First-principles data

Formula; Symmetry; System; Theory; Remark; Result; experimental value
Ti2Cu3; I4/mmm; -; r²SCAN; -; K_0 147 GPa; -
MnCo5Ga2; I4/mmm; (100)-oriented surface; r²SCAN; -; E_vac − E_F 4.8 eV; -
Sr3Ir2O7; P2/c; -; r²SCAN; -; "mass per unit volume 7.94 g/cc; ΔE vs. competing phases 31 meV atom⁻¹; cohesive energy of the solid 5.32 eV atom⁻¹"; -
Li2SiS3; Cmc21; -; r²SCAN; -; ΔE_f -1.2 eV atom⁻¹; -
Be2SnGeP4; I-4; (123)-oriented surface; r²SCAN; may be polar; γ_surf 1.1 J/m^2; -
Na2MnO3; C2/m; -; r²SCAN; -; ΔE_f -2.0 eV atom⁻¹; -
Ba2SnS4; P21/c; -; HSE; -; V/N 29 A^3/atom; Ba2SnS4 (Pna21): volume = 29.54 Å³/atom (diffraction)
Zn4Si2O7(OH)2; Imm2; -; r²SCAN; -; V/N 14 A^3/atom; -
Bi5Ru2O12; C2/m; -; r²SCAN; -; magnetization M 0.0 Bohr magnetons per atom; -
Ca2P2Se6; P21/c; -; r²SCAN; -; magnetization M 0.0 Bohr magnetons per atom; -
NaBeAsO4; I-4; -; the RPA on formation and cohesion (on r2SCAN's orbitals); -; "cohesive energy in the random-phase approximation 4.60 eV atom⁻¹; E_f (RPA) -2.19 eV atom⁻¹"; -
RbTlGeS3; C2/m; (110) surface; r2SCAN+rVV10; -; γ_surf 0.2 J/m^2; -
Fe3Ir4; I4/mmm; (105)-oriented surface; r²SCAN; -; E_vac − E_F 4.8 eV; -
LaCo2Ge2; I4/mmm; -; r²SCAN; -; "mass per unit volume 7.70 g/cc; ΔE vs. competing phases -12 meV atom⁻¹; cohesive energy of the solid 4.77 eV atom⁻¹; DOS(E_F) 0.64 per eV per atom"; -
SrCr10O15; Cmce; -; r2SCAN+U; -; V/N 10 A^3/atom; volume = 10.18 Å³/atom (diffraction)
Fe17O18; P-1; -; r2SCAN+U, by a search for non-collinear orders; -; net magnetisation with non-collinear spins allowed 0.00 μB per formula unit; -
VCrC; P21212; -; r²SCAN; -; ΔE_f -0.3 eV atom⁻¹; -
SrCd(CO3)2; R-3; (10-11)-oriented surface; r²SCAN; -; γ_surf 0.6 J/m^2; -
Ba6ZrO8; Fm-3m; (511)-oriented surface; r²SCAN; -; γ_surf 0.6 J/m^2; -
NiGa2; I4/mmm; -; r2SCAN+rVV10; -; ΔE_f -0.3 eV atom⁻¹; -
Li6O(AsO4)Cl; F-43m; -; HSE; -; theoretical energy band gap 5.9 eV; -
Ca4N2S; Cmcm; -; derived from G0W0 from HSE06; -; G₀W₀ quasiparticle gap opening relative to HSE06 0.43 eV; -
ZrAuIn; P-62c; -; r²SCAN; -; "mass per unit volume 10.95 g/cc; ΔE vs. competing phases 96 meV atom⁻¹; cohesive energy of the solid 4.34 eV atom⁻¹; DOS(E_F) 0.57 per eV per atom"; -
Ruddlesden-Popper strontium orthotitanate; I4/mmm; -; AFQMC on cohesion (with the RPA's size correction); -; "AFQMC cohesive energy 5.985 eV atom⁻¹; proportion of the cohesion energy arising from correlation effects 37 %"; -
Ca3AsCl3; Pm-3m; -; HSE; -; theoretical energy band gap 2.8 eV; -
C1b MnNiSb; -; -; r2SCAN+DMFT at 600 K with a fixed double counting, paramagnetic; -; "DMFT bandgap E_g in the PM phase 0.0 eV; largest DMFT instantaneous local moment m_inst along the spin quantisation axis 3.85 Bohr magnetons; DMFT persistent local moment 3.72 Bohr magnetons"; band gap = 0 eV (C1_b half-Heusler, metallic, no gap)
HfMnSi; Pnma; -; r²SCAN; -; "shear modulus 105 GPa; Young's modulus of elasticity 251 GPa"; -
Ti4SiN3; P63/mmc; -; GGA-PBEsol; -; "shear modulus 150 GPa; Young's modulus of elasticity 371 GPa"; -
germanium ditelluride (GeTe2); P-3m1; -; r2SCAN+rVV10; -; V/N 27 A^3/atom; -
ZnMo2O4; Fd-3m; start: r²SCAN; DFT (r2SCAN); -; E_g (r2SCAN starting point of G0W0) 1.36 eV; -
Ba2SeO5; I4mm; -; r²SCAN; -; V/N 17 A^3/atom; -
BaMg2N2; P-3m1; -; r2SCAN+rVV10; -; V/N 16 A^3/atom; -